DFT results

Compound & Space group & System & Functional & Remark & Result & measured \\
\hline
NiCoGeSi & Pmm2 & - & SCAN & - & V/N 11.7 Å³ per atom & - \\
AlInCdS4 & - & nanosheet, bilayer, parallel stacking, S above subsurface S & RPBE+D3 & doubtful & ionization potential (IP) 5.00 eV & - \\
NiFeB2 & Amm2 & - & SevenNet-l3i5 (machine-learned potential) & - & V/N 8.2 Å³ per atom & - \\
ordered CdTe0.25S0.25Se0.5 & P3m1 & superlattice period 1 + 1 & PBE+D3(BJ) & - & formation enthalpy -0.51 eV atom⁻¹ & - \\
TaSbNb2C2S2 & Pmn21 & superlattice period 2 + 2 & DFT-PBEsol & - & electronic density of states near the Fermi level (within about 0.4 eV) 0.451 states/eV per atom & - \\
GeSc2Se2Te2 & - & nanosheet, parallel bilayer, Se-on-Ge stacking & DFT-HSE06 & doubtful: the step to a band edge, which was taken from another method's bands, may not hold here & computed band gap 0.00 eV & - \\
WTaSe2S2 & P-6m2 & superlattice period 2 + 2 & DFT (LDA) & doubtful & electronic density of states near the Fermi level (within about 0.4 eV) 0.384 states/eV per atom & - \\
CuI & - & nanosheet, 180°-twisted bilayer with I in the hollow position & PET-MAD-S 1.6+D3(BJ) (machine-learned potential) & - & binding energy per unit area between the two layers 0.295 J/m^2 & - \\
LuCsSeS & P2/m & superlattice period 1 + 1 & DFT-r2SCAN & - & formation enthalpy -2.01 eV atom⁻¹ & - \\
TaWSe4 & P-6m2 & - & PBE+D3(BJ) & - & computed band gap 0.00 eV & - \\
ordered PtS0.5Te0.5 & - & nanosheet, parallel bilayer, S-on-Te stacking & RPBE & doubtful & work function Φ 4.44 eV & - \\
FeCoPtNi & Pmmm & - & DFT-PBE & - & magnetic moment 1.41 μ_B/atom & FeCoPtNi (alloy, Fm-3m): saturation moment per atom 1.452 μB (50 K, isothermal magnetization) \\
NiYC2 & Amm2 & - & DFT-PBEsol & doubtful: it includes the strain energy of another functional's geometry & formation enthalpy -0.40 eV atom⁻¹ & - \\
ordered MgS0.5Te0.5 & R3m & - & PBEsol+D3 & doubtful: it includes the strain energy of another functional's geometry & formation enthalpy -1.09 eV atom⁻¹ & - \\
BiAlGaSb & P3m1 & superlattice period 2 + 2 & r2SCAN+D4 & - & electronic density of states near the Fermi level (within about 0.4 eV) 0.032 states/eV per atom & - \\
GaSe & - & nanosheet, parallel bilayer, Se-on-Ga stacking & DFT-HSE06 & - & computed lowest direct bandgap 2.544 eV & - \\
ordered PbSnSTe0.5Se0.5 & Pm & superlattice period 3 + 3 & DFT-PBEsol & - & V/N 27.1 Å³ per atom & - \\
YAgTe2 & I-42d & - & PET-OMat-S (machine-learned potential) & - & formation enthalpy -0.77 eV atom⁻¹ & - \\
ordered SnSSe0.25Te0.75 & Cm & - & PW91 & - & electronic density of states near the Fermi level (within about 0.4 eV) 0.204 states/eV per atom & - \\
InZnPS & R3m & - & SCAN & - & computed band gap 1.19 eV & - \\
ZnSiS3 & Cc & - & DFT-PBEsol & doubtful & hole effective mass (harmonic mean over directions) 1.418 m₀ & - \\
ordered TaWGe0.5Si3.5 & Pm & superlattice period 2 + 2 & DFT-PBEsol & - & formation enthalpy -0.43 eV atom⁻¹ & - \\
ordered NbSTe0.5Se0.5 & R3m & superlattice period 1 + 1 & PBE+D3(BJ) & - & formation enthalpy -0.90 eV atom⁻¹ & - \\
Ni2PdCo & P2/m & - & DFT-PBEsol & - & mean Pd–neighbor distance (12 nearest neighbors) 2.540 angstrom & - \\